Calculated properties

Pu5Ru2Pt (I4/mcm, No. 140); DFT-r2SCAN; atomic volume 22.1 Å^3/atom
CrTiTaO6 (P42nm, No. 102); r2SCAN+U; ΔG(*OH) 0.64 eV; reaction Gibbs energy ΔG of the OH-to-O step 1.36 eV; distance of the descriptor ΔG(*O) − ΔG(*OH) from 1.6 eV 0.24 eV
Ca2Cu3Ge5 (Ibam), (101) surface; RPBE; DFT-RPBE COOH adsorption energy -0.73 eV; DFT-RPBE HCOO adsorption energy -1.57 eV; RPBE adsorption energy difference (COOH minus HCOO) 0.842 eV
Sn5Se7 (C2/m), (101) surface; r2SCAN+rVV10; work function Φ 4.99 eV
PtICl (P-1, No. 2), (001) slab; r2SCAN+rVV10; γ_surf 0.16 J m-2
Tl2SiS3 (P-1, No. 2); optB86b-vdW; ρ_calc 5.65 g/cm^3; E_compound − E_competing phases -14 meV/atom [expt.: density = 5.57 g/cm³ (triclinic, calculated from lattice parameters, X-ray)]
C49 titanium disilicide, (101) slab; DFT-r2SCAN; work function Φ 4.24 eV [expt.: TiSi2 (Fddd): work function = 4 eV]
Zr16GeSi7 (I422, No. 97); DFT-r2SCAN; ρ_calc 6.14 g/cm^3; E_compound − E_competing phases 0 meV/atom; cohesive energy of the solid 6.14 eV atom⁻¹; N(EF) 0.43 per eV per atom
ScAlN2 (Pmc21, No. 26), (010) slab; DFT-r2SCAN; γ_surf 1.84 J m-2
Mn5Fe5Ga2 (Cm, No. 8); DFT-r2SCAN (remark: the magnetic order is undecided); net magnetic moment μ 0.55 μB/atom
Pd8RhSe15 (P1); r2SCAN+rVV10; atomic volume 19.6 Å^3/atom
La5Ge2C2 (Pbam), (100) surface; r2SCAN+rVV10; γ_surf 0.87 J m-2
Cu2GaTe3 (Cc), (010) surface; r2SCAN+rVV10; work function Φ 5.30 eV
RbBaTaS4 (Pnma); DFT-HSE06; theoretical minimum direct energy gap 3.42 eV; theoretical band gap including spin-orbit coupling 3.41 eV
Ge3N4 (P31c); r2SCAN+rVV10, averaged at 300 K; average hole effective mass 1.47 m0
Zr3GeC (Cmcm, No. 63), (130) slab; DFT-r2SCAN; γ_surf 1.73 J m-2
Sr8Cu3In4N5 (Immm, No. 71); r2SCAN+rVV10; ρ_calc 5.35 g/cm^3; E_compound − E_competing phases -10 meV/atom; cohesive energy of the solid 3.78 eV atom⁻¹; N(EF) 0.15 per eV per atom [expt.: density = 5.26 g/cm³ (orthorhombic, single crystal, calculated from X-ray cell)]
zinc-blende BP (F-43m); r2SCAN+rVV10; E_f -0.49 eV atom⁻¹ [expt.: formation enthalpy = -27.6 kcal/mol (cubic, 298 K)]
CuCdAsO4 (Cmcm); DFT-HSE06; theoretical energy band gap 1.13 eV
thiospinel CuHf2S4; r2SCAN+rVV10; ρ_calc 6.71 g/cm^3; E_compound − E_competing phases 25 meV/atom; cohesive energy of the solid 5.78 eV atom⁻¹; N(EF) 0.34 per eV per atom
BaBi2Ta2O9 (Cmc21); DFT-HSE06; theoretical energy band gap 3.70 eV
GST415 (Immm, No. 71); r2SCAN+rVV10; E_f 0.01 eV atom⁻¹
Ag2HgSiSe3S (Cm); DFT-r2SCAN; atomic volume 24.8 Å^3/atom
Nb3SeS3 (P63/m, No. 176); r2SCAN+rVV10; E_f -1.21 eV atom⁻¹
Ca3AlAs3 (Pnma, No. 62); DFT-r2SCAN; net magnetic moment μ 0.00 μB/atom
GdCo2Ni2B (Cmm2, No. 35); DFT-r2SCAN (remark: the magnetic order is undecided); site magnetic moment (max.) 7.16 μ_B; μ0M 0.79 T; magnitude of the spin polarization at the Fermi level 63 %; energy gain of the FM state over the most stable alternative spin configuration -35 meV per magnetic atom
diantimony tritelluride (C2/m, No. 12); r2SCAN+D4; shear modulus G 8 GPa; Young's modulus E 21 GPa [expt.: Sb2Te3 (R-3m): shear modulus = 18 GPa (polycrystal, 300 K, resonant ultrasound), Young's modulus = 45 GPa (polycrystal, 300 K, resonant ultrasound)]
NaAg15Al16Se8S24 (P1, No. 1), (112) slab; DFT-r2SCAN; γ_surf 0.52 J m-2
ZrTa3C4 (Cmmm, No. 65); DFT-r2SCAN; ρ_calc 12.29 g/cm^3; E_compound − E_competing phases -1 meV/atom; cohesive energy of the solid 8.26 eV atom⁻¹; N(EF) 0.29 per eV per atom
hafnium tin carbide MAX phase; PBEsol, at 300 K with vibrations; vibrationally corrected PBEsol equilibrium volume at room temperature 17.09 Å^3/atom
Sr3TeO6 (P21/c); a fit to the RPA's screening (on r2SCAN's bands); inverse screening radius 1.41 Å⁻¹
Ca3MoO6 (R-3, No. 148), interstitial Cl atom (Cl(i)); r2SCAN, against HSE06's band edges; donor depth below Ec 1.62 eV; energy of the defect's acceptor level (E_VBM = 0) 2.40 eV; trap depth of the deepest defect level, relative to the nearest band edge 1.62 eV